First-principles data

triclinic Al₅NiCu₂Co₂ [P1̄] was studied in DFT-r2SCAN, where its density equals 6.077 g/cm³, its mean distance to the nearest neighbour equals 2.448 Å, its lattice constant a equals 6.430 Å, its lattice constant b equals 6.461 Å, its lattice constant c equals 6.463 Å and its mean distance from the Cu site to its 14 nearest neighbours equals 2.675 Å.
tetragonal Sc₅SiS₄ [I4/m] was studied in rVV10, where its density of states within about 0.2 eV of the Fermi level equals 0.425 states/eV per atom.
monoclinic NbTaBi₂O₈ [P2/c] (in the unit cell of Bi₂TaVO₈) was studied in DFT-r2SCAN, where its calculated band gap equals 3.15 eV.
USbTe [P4/nmm] was studied in DFT (LDA), where its calculated band gap equals 0.00 eV. In experiments on USbTe (P4/nmm), the band gap is 0 eV (a metal, no gap).
rhombohedral InSc₂O [R3̄m] (pressure: 1.5 GPa) was studied in PET-OMat-S (machine-learned potential), where its volume equals 16.8 Å³/atom.
trigonal RuCo₂Nb₃Si₃ [P3m1] was studied in DFT-PBEsol, where its volume equals 15.4 Å³/atom.
1T-tin(IV) selenide [P3̄m1] was studied in DFT (LDA) (remark: doubtful: it relaxed to a cell whose proportions differ from the given one's by over 8%), where its density of states within about 0.2 eV of the Fermi level equals 0.126 states/eV per atom, its shear modulus (Hill average) equals 20.13 GPa, its Young's modulus (Hill average) equals 52.91 GPa, its Poisson's ratio (Hill average) equals 0.314, its longitudinal speed of sound in a polycrystal equals 3.443 km/s and its transverse speed of sound in a polycrystal equals 1.792 km/s.
tetragonal Bi₂AgPd₉ [P4/mmm] (pressure: 8 GPa) was studied in DFT-r2SCAN, where its lattice constant a equals 3.994 Å, its lattice constant c equals 11.92 Å, its density equals 12.96 g/cm³, its mean distance to the nearest neighbour equals 2.783 Å, its shortest distance from Bi to its first shell of neighbours equals 2.780 Å and its longest distance from Bi to its first shell of neighbours equals 2.903 Å.